Simulation summary

With PBEsol, we obtain for a (110) film of Mn-Au-Cu compound MnAu₈Cu₂ (thickness ≈ 8 Å, indices referred to the ordered cell) a calculated bandgap of 0.00 eV.

With r2SCAN, we obtain for rhombohedral MgHfO₃ (magnesium hafnium oxide) (space group R3̄) a calculated bandgap of 5.62 eV.

Calculations on the (1 1 0) facet of tetragonal Mo-Cu compound MoCu₄ (space group I4/mmm) (7.2 Å thick film) with r2SCAN+SOC yield a calculated bandgap of 0.00 eV.

Calculations on the (1 1 0) facet of tetragonal Fe-Co-Ni compound Fe₃CoNi (space group P4mm) (3.5 Å thick film) with HISS yield a calculated bandgap of 0.00 eV.

With HSE06, we obtain for the (112̄0) facet of rhombohedral TiNb₃C₃ (titanium niobium carbide) (space group R3m) (4.6 Å thick film) a calculated bandgap of 0.00 eV.

Experiment gives bulk PbVO3Cl (Pnma) a band gap of 2.25 eV (powder, diffuse reflectance). With r2SCAN+rVV10, we obtain for the (0 0 1) facet of orthorhombic PbVO₃Cl (space group Pnma) (7.1 Å thick film) a calculated bandgap of 2.56 eV.

Calculations on the (1 1 0) facet of cubic Ti-Pd-Zn-Al compound TiPdZnAl (space group F4̄3m) (4.4 Å thick film) with HSE06 yield a calculated bandgap of 0.00 eV.

Calculations on a (10-10) film of Y-Mn-Sn compound Y₆MnSn₂ (thickness: approx. 14 Å, indexing: ordered cell, substitution: Ge for outermost Sn) with HSE06 yield a calculated bandgap of 0.00 eV.

Calculations on InGa4P3NSb (space group Cm) with r2SCAN yield a calculated bandgap of 0.00 eV.

With HSE06, we obtain for a (001) film of IrRh2 (about 11 Å thick) a calculated bandgap of 0.00 eV.

Calculations on a (010) film of Y-Fe-Ag compound Y₃FeAg (thickness: approx. 8 Å, indexing: ordered cell, substitution: Cu for outermost Ag) with HSE06 yield a calculated bandgap of 0.00 eV.

With r2SCAN+rVV10, we obtain for tetragonal Rh-Cu compound RhCu₅ (space group P4/mmm) a calculated bandgap of 0.00 eV.